compound; space group; method; result; measured
GaVC2; No. 160; MACE-MPA-0 (machine-learned potential); "polycrystalline shear modulus in the Voigt-Reuss-Hill approximation 59.93 GPa; Young's modulus E in the Hill approximation 160.2 GPa; elastic stiffness c11 271.5 GPa; elastic stiffness c12 126.1 GPa; elastic stiffness c13 98.50 GPa; elastic stiffness c33 279.0 GPa"; -
TiSnS4; No. 74; SevenNet-0 (machine-learned potential); "polycrystalline shear modulus in the Voigt-Reuss-Hill approximation 17.41 GPa; Young's modulus E in the Hill approximation 45.03 GPa; νH 0.293; longitudinal sound speed in the polycrystalline material 4.032 km/s; polycrystalline shear wave velocity 2.182 km/s; Debye temperature derived from elastic moduli 257.5 K"; -
HfGeSi4N8; No. 82; PET-OMat-S (machine-learned potential); "polycrystalline shear modulus in the Voigt-Reuss-Hill approximation 88.48 GPa; Young's modulus E in the Hill approximation 232.8 GPa; highest zone-center phonon frequency of the computed cell 907.3 cm⁻¹; νH 0.316; longitudinal sound speed in the polycrystalline material 7.992 km/s; polycrystalline shear wave velocity 4.147 km/s"; -
CdAs2 (cadmium diarsenide); No. 98; r²SCAN; "polycrystalline shear modulus in the Voigt-Reuss-Hill approximation 21.97 GPa; Young's modulus E in the Hill approximation 56.57 GPa; elastic stiffness c11 52.39 GPa; elastic stiffness c12 38.52 GPa; elastic stiffness c13 33.65 GPa; elastic stiffness c33 91.38 GPa"; -
half-Heusler lithium zinc phosphide; -; PET-MAD-S 1.6 (machine-learned potential); "polycrystalline shear modulus in the Voigt-Reuss-Hill approximation 55.51 GPa; Young's modulus E in the Hill approximation 130.3 GPa; elastic stiffness c11 130.8 GPa; elastic stiffness c12 34.56 GPa; elastic stiffness c44 61.04 GPa; νH 0.174"; -
CdSnGe2O7; No. 5; MACE-MPA-0 (machine-learned potential); "polycrystalline shear modulus in the Voigt-Reuss-Hill approximation 41.91 GPa; Young's modulus E in the Hill approximation 112.9 GPa"; -
BiSbSeTe2; No. 160; PET-OMat-S+D3(BJ) (machine-learned potential); "polycrystalline shear modulus in the Voigt-Reuss-Hill approximation 22.17 GPa; Young's modulus E in the Hill approximation 57.00 GPa; elastic stiffness c11 82.60 GPa; elastic stiffness c12 26.34 GPa; elastic stiffness c13 33.37 GPa; elastic stiffness c33 53.13 GPa"; -
Sb2STe2; No. 160; PET-OMAD-S+D3(BJ) (machine-learned potential); "polycrystalline shear modulus in the Voigt-Reuss-Hill approximation 20.20 GPa; Young's modulus E in the Hill approximation 53.40 GPa; elastic stiffness c11 76.54 GPa; elastic stiffness c12 31.71 GPa; elastic stiffness c13 42.52 GPa; elastic stiffness c33 62.02 GPa"; -
SnPbSi2CGe3; No. 6; MACE-MPA-0 (machine-learned potential); "polycrystalline shear modulus in the Voigt-Reuss-Hill approximation 24.72 GPa; Young's modulus E in the Hill approximation 65.50 GPa; highest zone-center phonon frequency of the computed cell 533.4 cm⁻¹; E_mix (ref. SnSi3CGe3 and SnPb3CGe3, both Amm2) 9.563 meV per atom; νH 0.325; longitudinal sound speed in the polycrystalline material 4.113 km/s"; -
Mg3ZnSnSiO8; No. 160; GGA-PBEsol; "polycrystalline shear modulus in the Voigt-Reuss-Hill approximation 70.64 GPa; Young's modulus E in the Hill approximation 185.0 GPa; highest zone-center phonon frequency of the computed cell 770.4 cm⁻¹; E_mix (ref. Mg4SnSiO8 and Zn4SnSiO8, both F-43m) -3.824 meV per atom; νH 0.309; longitudinal sound speed in the polycrystalline material 7.396 km/s"; -
Bi2Te3 (bismuth telluride); No. 166; PBE+D3(BJ); "polycrystalline shear modulus in the Voigt-Reuss-Hill approximation 23.01 GPa; Young's modulus E in the Hill approximation 57.37 GPa; elastic stiffness c11 75.27 GPa; elastic stiffness c12 18.59 GPa; elastic stiffness c13 27.12 GPa; elastic stiffness c33 47.66 GPa"; shear modulus = 18 GPa (polycrystal, 300 K, resonant ultrasound), Young's modulus = 47 GPa (polycrystal, 300 K, resonant ultrasound), C11 = 68.5 GPa (280 K, ultrasound), C12 = 21.8 GPa (280 K, ultrasound), C13 = 27.04 GPa (single crystal, 300 K, sound velocity), C33 = 47.68 GPa (single crystal, 300 K)
Y2TaNbO8; P-1; SevenNet-0+D3(BJ) (machine-learned potential); "polycrystalline shear modulus in the Voigt-Reuss-Hill approximation 74.32 GPa; Young's modulus E in the Hill approximation 194.9 GPa; highest zone-center phonon frequency of the computed cell 790.8 cm⁻¹"; -
CdZn4S5; No. 119; PET-OMAD-S (machine-learned potential); "polycrystalline shear modulus in the Voigt-Reuss-Hill approximation 29.16 GPa; Young's modulus E in the Hill approximation 77.11 GPa; elastic stiffness c11 119.2 GPa; elastic stiffness c12 35.78 GPa; elastic stiffness c13 60.56 GPa; elastic stiffness c33 98.38 GPa"; -
MgCdZn2O4; No. 38; SevenNet-l3i5 (machine-learned potential); "polycrystalline shear modulus in the Voigt-Reuss-Hill approximation 27.46 GPa; Young's modulus E in the Hill approximation 75.66 GPa; νH 0.378; longitudinal sound speed in the polycrystalline material 5.345 km/s; polycrystalline shear wave velocity 2.369 km/s; Debye temperature derived from elastic moduli 329.8 K"; -
SnSi2CGe2; No. 44; PET-OMAD-S (machine-learned potential); "polycrystalline shear modulus in the Voigt-Reuss-Hill approximation 37.93 GPa; Young's modulus E in the Hill approximation 99.85 GPa"; -
Ba2Sn2Hf3ZrO12; No. 8; MACE-MPA-0+D3(BJ) (machine-learned potential); "polycrystalline shear modulus in the Voigt-Reuss-Hill approximation 59.83 GPa; Young's modulus E in the Hill approximation 158.2 GPa; highest zone-center phonon frequency of the computed cell 769.1 cm⁻¹; E_mix (ref. BaSnZr2O6 and BaSnHf2O6, both Pmm2) 0.422 meV per atom; νH 0.322; longitudinal sound speed in the polycrystalline material 5.508 km/s"; -
Na3LiCr2O8; No. 38; PET-OMAD-S (machine-learned potential); "polycrystalline shear modulus in the Voigt-Reuss-Hill approximation 16.47 GPa; Young's modulus E in the Hill approximation 43.29 GPa; highest zone-center phonon frequency of the computed cell 966.2 cm⁻¹; E_mix (ref. Na2CrO4 and Li2CrO4, both Cmcm) 15.20 meV per atom"; -
Sr4HfNb3O12; No. 2; SevenNet-0 (machine-learned potential); "polycrystalline shear modulus in the Voigt-Reuss-Hill approximation 57.94 GPa; Young's modulus E in the Hill approximation 154.9 GPa; highest zone-center phonon frequency of the computed cell 713.7 cm⁻¹; E_mix (ref. SrHfO3 and SrNbO3, both Pnma) 21.48 meV per atom; νH 0.337; longitudinal sound speed in the polycrystalline material 6.220 km/s"; -
Ir2PtPd2Ni3Si4; No. 6; SevenNet-0 (machine-learned potential); "polycrystalline shear modulus in the Voigt-Reuss-Hill approximation 29.17 GPa; Young's modulus E in the Hill approximation 83.14 GPa; highest zone-center phonon frequency of the computed cell 408.6 cm⁻¹; E_mix (ref. Pt3Pd2Ni3Si4 and Ir3Pd2Ni3Si4, both Pm) -1.562 meV per atom"; -
CsLiBr2; P4/nmm; r²SCAN; "polycrystalline shear modulus in the Voigt-Reuss-Hill approximation 6.77 GPa; Young's modulus E in the Hill approximation 17.84 GPa; elastic stiffness c11 26.20 GPa; elastic stiffness c12 22.37 GPa; elastic stiffness c13 4.57 GPa; elastic stiffness c33 31.99 GPa"; -
Ca6SiGeN2; No. 225; PET-OMat-S (machine-learned potential); "polycrystalline shear modulus in the Voigt-Reuss-Hill approximation 38.47 GPa; Young's modulus E in the Hill approximation 93.39 GPa; highest zone-center phonon frequency of the computed cell 398.2 cm⁻¹; E_mix (ref. Ca3GeN and Ca3SiN, both Pm-3m) 0.187 meV per atom; νH 0.214; longitudinal sound speed in the polycrystalline material 6.202 km/s"; -
Mg2ZnCd3O6; No. 8; SevenNet-l3i5 (machine-learned potential); "polycrystalline shear modulus in the Voigt-Reuss-Hill approximation 29.83 GPa; Young's modulus E in the Hill approximation 81.69 GPa; highest zone-center phonon frequency of the computed cell 540.7 cm⁻¹; E_mix (ref. MgZn2O3 and MgCd2O3, both Cm) 9.997 meV per atom"; -
Cu3TaSeS3; R3m; PET-OMAD-S+D3(BJ) (machine-learned potential); "polycrystalline shear modulus in the Voigt-Reuss-Hill approximation 26.50 GPa; Young's modulus E in the Hill approximation 66.97 GPa; highest zone-center phonon frequency of the computed cell 404.1 cm⁻¹; E_mix (ref. Cu3TaS4 and Cu3TaSe4, both P-43m) -3.661 meV per atom; νH 0.264; longitudinal sound speed in the polycrystalline material 3.741 km/s"; -
SrAg2Au3; No. 65; PET-OMAD-S (machine-learned potential); "polycrystalline shear modulus in the Voigt-Reuss-Hill approximation 31.69 GPa; Young's modulus E in the Hill approximation 85.32 GPa; highest zone-center phonon frequency of the computed cell 198.8 cm⁻¹; E_mix (ref. SrAg5 and SrAu5, both P6/mmm) -35.08 meV per atom; νH 0.346; longitudinal sound speed in the polycrystalline material 3.352 km/s"; -
MoWO6; No. 38; GGA-PBEsol; "polycrystalline shear modulus in the Voigt-Reuss-Hill approximation 61.47 GPa; Young's modulus E in the Hill approximation 160.6 GPa; νH 0.306; longitudinal sound speed in the polycrystalline material 6.281 km/s; polycrystalline shear wave velocity 3.320 km/s; Debye temperature derived from elastic moduli 458.6 K"; -
Cu2InAlO4; P2/m; LDA; "polycrystalline shear modulus in the Voigt-Reuss-Hill approximation 57.86 GPa; Young's modulus E in the Hill approximation 155.9 GPa; νH 0.348"; -
CoAl7; No. 12; PET-OMat-S (machine-learned potential); "polycrystalline shear modulus in the Voigt-Reuss-Hill approximation 32.02 GPa; Young's modulus E in the Hill approximation 86.39 GPa"; -
K3Zn2HgSb3; No. 155; PET-OMat-S (machine-learned potential); "polycrystalline shear modulus in the Voigt-Reuss-Hill approximation 14.06 GPa; Young's modulus E in the Hill approximation 34.97 GPa; highest zone-center phonon frequency of the computed cell 192.2 cm⁻¹; E_mix (ref. KHgSb and KZnSb, both P-6m2) 3.550 meV per atom; νH 0.244; longitudinal sound speed in the polycrystalline material 3.070 km/s"; -
Al2Ga6PAs7; No. 8; GFN1-xTB (tight binding); "polycrystalline shear modulus in the Voigt-Reuss-Hill approximation 29.31 GPa; Young's modulus E in the Hill approximation 74.94 GPa; highest zone-center phonon frequency of the computed cell 341.1 cm⁻¹; E_mix (ref. Ga8PAs7 and Al8PAs7, both Cm) -21.85 meV per atom; νH 0.279; theoretical Vickers hardness (Hv, empirical model) 4.425 GPa"; -
Sc2Ta2AlGa3Si4; C2; PET-OMAD-S (machine-learned potential); "polycrystalline shear modulus in the Voigt-Reuss-Hill approximation 44.44 GPa; Young's modulus E in the Hill approximation 118.8 GPa; highest zone-center phonon frequency of the computed cell 364.7 cm⁻¹; E_mix (ref. ScTaGa2Si2 and ScTaAl2Si2, both C2) -2.108 meV per atom"; -
WMoN2; P3m1; PET-MAD-S 1.6 (machine-learned potential); "polycrystalline shear modulus in the Voigt-Reuss-Hill approximation 64.19 GPa; Young's modulus E in the Hill approximation 176.8 GPa; elastic stiffness c11 309.8 GPa; elastic stiffness c12 123.6 GPa; elastic stiffness c13 259.2 GPa; elastic stiffness c33 541.8 GPa"; -
HfZr3Ga2; Fmm2; PET-OMAD-S (machine-learned potential); "polycrystalline shear modulus in the Voigt-Reuss-Hill approximation 51.87 GPa; Young's modulus E in the Hill approximation 133.3 GPa; highest zone-center phonon frequency of the computed cell 231.2 cm⁻¹; E_mix (ref. Zr2Ga and Hf2Ga, both I4/mcm) -0.374 meV per atom; νH 0.285; longitudinal sound speed in the polycrystalline material 4.539 km/s"; -